Ba6Co11Ga2O26 (P-3m1): theory against experiment

Volume: calculated: r2SCAN+U 11.73 Å³/atom | lab: 11.58 Å³/atom (diffraction)